- Zn₂CoZr₃ (P4/mmm): PBEsol (remark: not the ground state; doubtful; without LO-TO splitting) highest optical phonon frequency at Γ 222 cm^-1
- Pt₂ZrS₂Se₄ (C2/m): rVV10 (remark: without LO-TO splitting) highest optical phonon frequency at Γ 315 cm^-1
- AlY₂N₃ (Immm), (010)-plane biaxial strain: +2.4%, cell clamped out of plane: PBEsol (remark: without LO-TO splitting) highest optical phonon frequency at Γ 540 cm^-1
- WZnAl2 (I4/mmm): HSE06 (remark: without LO-TO splitting) highest optical phonon frequency at Γ 395 cm^-1
- scheelite-type BaMoO4 (I41/a), +2.4% uniaxial strain along [100], other dimensions held: r2SCAN (remark: without LO-TO splitting) highest optical phonon frequency at Γ 901 cm^-1 [expt.: unstrained BaMoO4 (I41/a): highest zone-centre phonon = 892 cm⁻¹ (spontaneous Raman)]
- TaLaBa₂O₆ (C2/m), biaxially strained by -2% in the (001) plane: r2SCAN (remark: without LO-TO splitting) highest optical phonon frequency at Γ 795 cm^-1
- ordered CdS₀.₅Se₀.₂₅Te₀.₂₅ (R3m), +0.75% uniaxial strain parallel to [1-100]: r2SCAN (remark: without LO-TO splitting) highest optical phonon frequency at Γ 287 cm^-1
- Cd₂Hg₂BeS₅ (Imm2): PET-OMAD-S (machine-learned potential) (remark: without LO-TO splitting) highest optical phonon frequency at Γ 498 cm^-1
- L12 InPt₃, +3.6% uniaxial strain parallel to [001]: vdW-DF3-opt1 (remark: without LO-TO splitting) highest optical phonon frequency at Γ 180 cm^-1
- SnZrHfS₆ (Cm), biaxially strained by +1% in the (001) plane: PET-MAD-S 1.6+D3(BJ) (machine-learned potential) (remark: without LO-TO splitting) highest optical phonon frequency at Γ 335 cm^-1
- Mg6Zr2NbPb3 (C2/m): PBEsol (remark: without LO-TO splitting) highest optical phonon frequency at Γ 281 cm^-1
- AlRh₂Mo (P4/mmm): PET-MAD-S 1.6 (machine-learned potential) (remark: without LO-TO splitting) highest optical phonon frequency at Γ 343 cm^-1
- PbAgBr₃ (Pm), biaxially strained by +2.4% in the (001) plane: PBEsol (remark: without LO-TO splitting) highest optical phonon frequency at Γ 154 cm^-1
- cesium silver bismuth chloride double perovskite (Fm-3m), (001)-plane biaxial strain: -2.4%, cell clamped out of plane: r2SCAN+D3(BJ)-ATM (remark: without LO-TO splitting) highest optical phonon frequency at Γ 306 cm^-1 [expt.: unstrained Cs2AgBiCl6 (Fm-3m): highest zone-centre phonon = 282 cm⁻¹ (powder, Raman)]
- CaMgPb (P4/nmm), at 2 GPa: r2SCAN (remark: without LO-TO splitting) highest optical phonon frequency at Γ 267 cm^-1
- Sc3In3GaN7 (R3m), +1% biaxial strain in the (0001) plane: PBEsol (remark: without LO-TO splitting) highest optical phonon frequency at Γ 621 cm^-1